First-principles data

intermetallic Ca3La2Ni7 in P-3m1 by r2SCAN+rVV10 (remark: the magnetic order is undecided) -> largest atom-resolved magnetic moment 0.37 μB, magnetization 0.01 T, absolute value of the spin polarization at E_F 9 %
sodium calcium iridium oxide (NaCa2Ir2O7) in Cmc2_1 by r2SCAN+rVV10 (remark: the magnetic order is undecided) -> largest atom-resolved magnetic moment 0.63 μB, magnetization 0.25 T, absolute value of the spin polarization at E_F 100 %, energy of the lowest non-ferromagnetic order relative to the ferromagnetic state -1 meV per magnetic atom
silver tantalum fluoride (AgTa2F12) in P-1 by r2SCAN+rVV10 (remark: the magnetic order is undecided) -> largest atom-resolved magnetic moment 0.62 μB, magnetization 0.06 T
calcium tin oxide (Ca4SnO2) in Pnma by DFT (r2SCAN) (remark: the magnetic order is undecided) -> largest atom-resolved magnetic moment 0.04 μB, magnetization 0.06 T, absolute value of the spin polarization at E_F 59 %
intermetallic Ni2Pd4Pt3 in I4mm by DFT (r2SCAN) -> largest atom-resolved magnetic moment 1.12 μB, magnetization 0.41 T, absolute value of the spin polarization at E_F 48 %, energy of the lowest non-ferromagnetic order relative to the ferromagnetic state 8 meV per magnetic atom
Sr13Nd3Al8Ta8O48 in P1 by DFT (r2SCAN) (remark: 4f moments left out; the magnetic order is undecided) -> largest atom-resolved magnetic moment 0.30 μB, magnetization 0.00 T, energy of the lowest non-ferromagnetic order relative to the ferromagnetic state -4 meV per magnetic atom
aluminum niobium oxide (Al4Nb3O14) in P3 by DFT (r2SCAN) -> largest atom-resolved magnetic moment 0.57 μB, magnetization 0.05 T, energy of the lowest non-ferromagnetic order relative to the ferromagnetic state 2 meV per magnetic atom
Gd2Ge2O7 in C2/m by hybrid DFT (HSE06) -> largest atom-resolved magnetic moment 6.87 μB, magnetization 0.00 T, energy of the lowest non-ferromagnetic order relative to the ferromagnetic state -1 meV per magnetic atom
magnesium cobalt germanide (Mg4Co7Ge) in Amm2 by DFT (r2SCAN) -> largest atom-resolved magnetic moment 1.85 μB, magnetization 0.79 T, absolute value of the spin polarization at E_F 48 %, energy of the lowest non-ferromagnetic order relative to the ferromagnetic state 43 meV per magnetic atom
CuGeTeO6 in C2 by DFT (r2SCAN) -> largest atom-resolved magnetic moment 0.73 μB, magnetization 0.00 T, energy of the lowest non-ferromagnetic order relative to the ferromagnetic state -12 meV per magnetic atom
barium hafnium vanadium oxide (BaHf3V8O24) in P-1 by hybrid DFT (HSE06) (remark: the magnetic order is undecided) -> largest atom-resolved magnetic moment 0.73 μB, magnetization 0.13 T, energy of the lowest non-ferromagnetic order relative to the ferromagnetic state 0.0 meV per magnetic atom
Ti2Al18Ga4NiMg2Na2O41 in Cm by DFT (r2SCAN) -> largest atom-resolved magnetic moment 1.62 μB, magnetization 0.00 T, energy of the lowest non-ferromagnetic order relative to the ferromagnetic state -3 meV per magnetic atom
intermetallic NiPt3 in P-3m1 by DFT (r2SCAN) (remark: the magnetic order is undecided) -> largest atom-resolved magnetic moment 1.16 μB, magnetization 0.36 T, absolute value of the spin polarization at E_F 4 %, energy of the lowest non-ferromagnetic order relative to the ferromagnetic state 0.0 meV per magnetic atom
iron monoaluminide (FeAl) in P4/mmm by DFT (r2SCAN) -> largest atom-resolved magnetic moment 2.46 μB, magnetization 0.00 T, absolute value of the spin polarization at E_F 0.00 %, energy of the lowest non-ferromagnetic order relative to the ferromagnetic state -111 meV per magnetic atom [measured: FeAl (Pm-3m): ordered moment = 0 μB (for Fe)]
strontium copper zirconium oxide (Sr16CuZr7O32) in P2/m by r2SCAN0 (remark: the magnetic order is undecided) -> largest atom-resolved magnetic moment 0.78 μB, magnetization 0.01 T
Pr2NiO4 in I4/mmm by DFT (r2SCAN) (remark: 4f moments left out) -> largest atom-resolved magnetic moment 1.50 μB, magnetization 0.00 T, energy of the lowest non-ferromagnetic order relative to the ferromagnetic state -212 meV per magnetic atom
intermetallic Zr2Fe3Ni in P-43m by DFT (r2SCAN) -> largest atom-resolved magnetic moment 2.49 μB, magnetization 0.69 T, absolute value of the spin polarization at E_F 24 %, energy of the lowest non-ferromagnetic order relative to the ferromagnetic state 57 meV per magnetic atom
copper iridium oxide (Cu6IrO8) in P2/m by DFT (r2SCAN) -> largest atom-resolved magnetic moment 0.53 μB, magnetization 0.03 T, absolute value of the spin polarization at E_F 70 %
hafnium tin nitride (Hf3Sn2N2) in P-3m1 by DFT (r2SCAN) -> largest atom-resolved magnetic moment 0.03 μB, magnetization 0.03 T, absolute value of the spin polarization at E_F 39 %
Sr4CuFeGe2O12 in P4/mmm by DFT (r2SCAN) (remark: the magnetic order is undecided) -> largest atom-resolved magnetic moment 2.49 μB, magnetization 0.00 T
CeNi5 in P6/mmm by DFT (r2SCAN) -> largest atom-resolved magnetic moment 0.47 μB, magnetization 0.16 T, absolute value of the spin polarization at E_F 53 %
lanthanum nickel indium nitride (La47Ni15InN) in Cm by DFT (r2SCAN) (remark: the magnetic order is undecided) -> largest atom-resolved magnetic moment 0.07 μB, magnetization 0.01 T, absolute value of the spin polarization at E_F 0.00 %
lutetium germanide (Lu5Ge3) in I4/mcm by DFT (r2SCAN) (remark: the magnetic order is undecided) -> largest atom-resolved magnetic moment 0.10 μB, magnetization 0.08 T, absolute value of the spin polarization at E_F 14 %
zirconium nitride (Zr32N43) in C2/m by DFT (r2SCAN) (remark: the magnetic order is undecided) -> largest atom-resolved magnetic moment 0.19 μB, magnetization 0.01 T, absolute value of the spin polarization at E_F 40 %, energy of the lowest non-ferromagnetic order relative to the ferromagnetic state 0.0 meV per magnetic atom